Computed values

Calculations on Ni₅Pt in P-6m2, hexagonal (+1.5% biaxial strain in the (0001) plane, other dimensions held) with PET-OMat-S (machine-learned potential) yield a lowest ω_opt(Γ) (< 0 if imaginary) of 49.49 cm-1.
In experiments on Pb2AgBr5 (C2/c) at ambient pressure, the volume is 29.22 Å³/atom (diffraction). With GGA-PBEsol, we obtain for Pb₂AgBr₅ in C2/c, monoclinic (at 1 GPa) a V/N of 27.6 Å^3/atom.
With AM05, we obtain for In₄NiCoY₂ in Amm2, orthorhombic a mean density of states in a window of roughly ±0.4 eV centred on EF of 0.678 states/eV per atom and a mixing energy relative to YNiIn₂ and YCoIn₂ in the Cmcm structure of -1.267 meV per atom.
Calculations on SnCuMg in F-43m, cubic with vdW-DF (remark: doubtful: it includes the strain energy of another functional's geometry) yield a formation energy per atom of -0.07 eV per atom.
Calculations on SnGa₂Zn₂ in P-3m1, trigonal (on the lattice of Au2Ga2Sn) with GGA-PBEsol yield a mean density of states in a window of roughly ±0.2 eV centred on EF of 0.392 states/eV per atom, a direction-averaged Drude plasma frequency of 8.898 eV, an intraband plasma frequency ωp (E ∥ ab) of 8.335 eV, a c-axis Drude plasma frequency of 9.927 eV, a (ρλ)_avg over directions of 8.106 10⁻¹⁶ Ω m² and an in-plane ρ0 × λ (⊥ c) of 9.121 10⁻¹⁶ Ω m².
Calculations on MgCd2ZnSSe3 in Pm with GGA-PBEsol yield a bulk modulus of 54 GPa.
Calculations on Ti₅Mg in P-6m2, hexagonal (at 15 GPa) with r²SCAN yield a lowest ω_opt(Γ) (< 0 if imaginary) of 42.23 cm-1.
Calculations on GaZr₂C in R3m, rhombohedral with PET-OMat-S (machine-learned potential) yield an elastic constant C44 of 61.90 GPa, a Voigt-Reuss-Hill Poisson ratio ν_VRH of 0.244, a polycrystalline longitudinal sound velocity of 5.690 km s⁻¹, a polycrystalline transverse sound velocity of 3.309 km s⁻¹ and a ΘD (elastic) of 423.7 K.
With r²SCAN, we obtain for AlLa₂Si in Amm2, orthorhombic a mean density of states in a window of roughly ±0.2 eV centred on EF of 0.861 states/eV per atom and a Fermi velocity averaged over the Fermi surface of 2.624 10⁵ m/s.
Calculations on CuCdI3 in C2/m with rVV10 (remark: doubtful) yield an orientationally averaged effective hole mass (harmonic average) of 1.206 m_0.
Calculations on Ag₃ScAs₂O₈ in C2/m, monoclinic with B3PW91 yield a calculated energy band gap of 2.90 eV.
Calculations on Cd₅STe₄ in I-4, tetragonal with GGA-PBEsol (remark: without LO-TO splitting) yield a highest Γ-point phonon frequency of 256 cm-1.
Calculations on BiY₂O₂ in I4/mmm, tetragonal (+1.2% biaxial strain in the (100) plane) with r²SCAN yield a mean density of states in a window of roughly ±0.2 eV centred on EF of 0.118 states/eV per atom, an E(ε) − E(0) of 1.532 meV per atom and a mean in-plane normal stress in the tension-positive convention of 1.147 GPa.
With r²SCAN, we obtain for SnTiZn₂O₆ in R3, rhombohedral a static dielectric constant ε0 of 19.3.
With HSE06, we obtain for PtNbSi₂ in P4/nmm, tetragonal a calculated energy band gap of 0.00 eV.
With PET-OMAD-S (machine-learned potential), we obtain for YCa₂Se₃ in C2/m, monoclinic a V/N of 24.2 Å^3/atom.
With LDA, we obtain for ZnAg₂SiTe₄ in I-4, tetragonal a V/N of 27.8 Å^3/atom.
With MS1, we obtain for Li₂NaSe₃S₆ in Imm2, orthorhombic (remark: doubtful: it includes the strain energy of another functional's geometry) a formation energy per atom of -0.41 eV per atom.
With MACE-MPA-0 (machine-learned potential), we obtain for CuNiY in P-6m2, hexagonal a V/N of 18.0 Å^3/atom.
Calculations on Al₃NiW₂ in R-3m, rhombohedral (-3% uniaxial strain along [0001]) with r²SCAN yield a V/N of 13.4 Å^3/atom.
Calculations on WBi₆O₁₂ in R-3, rhombohedral with LDA yield an orientationally averaged effective hole mass (harmonic average) of 1.070 m_0.
With r²SCAN, we obtain for AlMoB₄ in P6/mmm, hexagonal a lowest ω_opt(Γ) (< 0 if imaginary) of 143.9 cm-1.
Calculations on PbSnNb₁₀ in C2/m, monoclinic (-1.5% uniaxial strain along [100]) with HSEsol yield a calculated energy band gap of 0.00 eV.
With r2SCAN+D3(BJ), we obtain for MgCdSSe in Pm, monoclinic an orientationally averaged effective hole mass (harmonic average) of 0.515 m_0 and a highest Γ-point phonon frequency of the simulation cell of 341.2 cm-1.